Calculated properties

La3Pt2NiZnSn2 (Amm2), (010) surface, 19.4 Å film by MACE-MPA-0 (machine-learned potential) → surface energy per unit area 0.9 J/m2
monoclinic Bi3AsSe3 (P21/m), point defect Cl_{Se} (site 1 of 3), 1 in 12 by PBEsol+D3(BJ) (remark: doubtful: it includes the strain energy of another functional's geometry) → energy of substitution -1.7 eV
orthorhombic Rh3Zn2Al (Cmmm), neutral point defect V_{Al}, 36-atom cell, from the pure elements by PBEsol → E_form 4.7 eV
FeCo6Pd (P3m1) by HSE06 (remark: doubtful: the run may have ended in a false, metastable or unconverged electronic or spin state) → mean density of states in a window of roughly ±0.2 eV centred on E_F 0.279 states/eV per atom, spin polarization near the Fermi level -21.84 %
monoclinic TiTa2W2Mo4 (C2/m), (001) face, 13.4 Å film by vdW-DF3-opt2 (remark: doubtful: it includes the strain energy of another functional's geometry) → surface energy per unit area 3.0 J/m2
NbFe2Pd (P4/mmm), neutral Nb-on-Pd antisite, 32-atom cell by r2SCAN → mean outward NN displacement Δr around the defect 0.043 Å, largest host-atom relaxation distance 0.063 Å
tetragonal Rh5Cu (P4/mmm), (110) face, 7.6 Å film by LDA → theoretical band-gap energy 0.0 eV
Ca2Pt3PdGe4 (P-4m2), neutral Ge vacancy (site 1 of 3), 30-atom cell, from the pure elements by r2SCAN (remark: doubtful) → E_form 1.1 eV
Na2CdBr2Cl2 (Cmmm) by PBEsol → transverse sound velocity v_t of the polycrystalline aggregate 1.686 km s⁻¹, Debye temperature Θ_D from the average sound velocity 187.8 K
tetragonal MgTiTa (P4/nmm), (110) face, 6.9 Å film by r2SCAN → WF 4.1 eV
tetragonal Na2H4AlO4Cl (P4/nmm), point defect F_{O}, 1 in 16 by HSE06 → theoretical widest band gap in the vicinity of the Fermi level 5.986 eV, theoretical E_gap (HOMO-LUMO) 0.000 eV
triclinic BaBiO3 (P-1), point defect Ge_{Bi} (site 2 of 2), 1 in 6 by r2SCAN → mean density of states in a window of roughly ±0.4 eV centred on E_F 0.086 states/eV per atom
LaPdAl11 (P-1), neutral Al vacancy (next to 9 Al, 2 La and 1 Pd), 26-atom cell, from the pure elements by OFR2 (remark: doubtful: it includes the strain energy of another functional's geometry) → E_form 0.6 eV
rhombohedral Li2NiO6I (R3), point defect Pt_{Ni}, 1 in 4 by vdW-DF2 → mean density of states in a window of roughly ±0.4 eV centred on E_F 0.281 states/eV per atom, spin polarization near the Fermi level 48.40 %, net spin magnetic moment per cell 4.016 μ_B, largest local magnetic moment (spin contribution) 1.060 μ_B
tetragonal Ti2Pt9Ge (P4/mmm), neutral point defect O_{i}, 24-atom cell by MVS → mean density of states in a window of roughly ±0.4 eV centred on E_F 0.545 states/eV per atom
tetragonal Ba2IrO4 (I4/mmm), point defect In_{Ir}, 1 in 5 by r2SCAN → energy of substitution -3.0 eV
cubic Sc6Al2O (Fm-3m) by SCAN+rVV10 → ΔH_f -1.0 eV atom⁻¹
trigonal Co2NiTe6 (P-31m) by r2SCAN (remark: doubtful: the k-mesh, or the interpolation on it, may be too coarse) → mean density of states in a window of roughly ±0.2 eV centred on E_F 0.431 states/eV per atom
HfZr2 (P6/mmm), (10-10) surface, 12.9 Å film by rMS-RPBEl (remark: doubtful: it includes the strain energy of another functional's geometry) → surface energy per unit area 2.0 J/m2
rhombohedral NbMo6 (R-3m), (0001) face, 12.7 Å film by PBEsol+DMFT → largest long-lived d-shell local moment in the paramagnetic state 0.205 μ_B, maximum instantaneous local moment of a d shell 1.833 μ_B, mass enhancement m*/m 1.129
orthorhombic ordered W0.5Mo0.5SSe (Pmn21), point defect Ga_{W}, 1 in 4 by HSE06 → theoretical widest band gap in the vicinity of the Fermi level 0.306 eV, theoretical E_gap (HOMO-LUMO) 0.000 eV [experiment: W0.5Mo0.5SSe (alloy, P63/mmc): optical gap = 1.74 eV (nanostructure, UV-Vis absorbance)]
tetragonal TiW7 (P-4m2), point defect Re_{W} (site 2 of 3), 1 in 28 by HSE12s → mean density of states in a window of roughly ±0.4 eV centred on E_F 0.513 states/eV per atom
PdFeCl4 (I-4), Cr substituting for Fe, 1 in 4 by HSE06 → theoretical widest band gap in the vicinity of the Fermi level 1.388 eV, theoretical E_gap (HOMO-LUMO) 1.388 eV, net spin magnetic moment per cell 14 μ_B, largest local magnetic moment (spin contribution) 3.971 μ_B
monoclinic Ba2InTe4 (P21/m), (100) face, 7.8 Å film by LDA (remark: doubtful) → WF 4.7 eV
tetragonal Rh3Ni (I4/mmm) by PBEsol+DMFT → largest long-lived d-shell local moment in the paramagnetic state 0.281 μ_B, maximum instantaneous local moment of a d shell 1.304 μ_B
orthorhombic In5N2PAs2 (Imm2) by SevenNet-0 (machine-learned potential) → bulk modulus 63 GPa
monoclinic In3Se2S2 (C2/m), (010) face, 3.9 Å film by TASK → mean density of states in a window of roughly ±0.2 eV centred on E_F 0.698 states/eV per atom
TaCrN (P31m), (10-10) surface, 8.7 Å film by HSE06 (remark: doubtful: it includes the strain energy of another functional's geometry) → surface energy per unit area 1.0 J/m2
hexagonal ordered ScTe0.5S0.5 (P63/mmc), (11-20) face, 9.5 Å film by r2SCAN+SOC (remark: doubtful: it includes the strain energy of another functional's geometry) → surface energy per unit area 0.9 J/m2
orthorhombic CuC2N3 (Cmcm), point defect Ru_{Cu}, 1 in 6 by LDA (remark: doubtful: the moment doesn't fit the electron count, so bands are partly filled on this k-mesh) → net spin magnetic moment per cell 2.876 μ_B, largest local magnetic moment (spin contribution) 2.035 μ_B
LaTi2Zn9 (C2/m) by HSE06 → mean density of states in a window of roughly ±0.4 eV centred on E_F 0.303 states/eV per atom, spin polarization near the Fermi level -12.67 %, largest local magnetic moment (spin contribution) 1.293 μ_B
tetragonal Y2Cu3Zn4Al (P-4m2) by r2SCAN+SOC → mean density of states in a window of roughly ±0.4 eV centred on E_F 0.512 states/eV per atom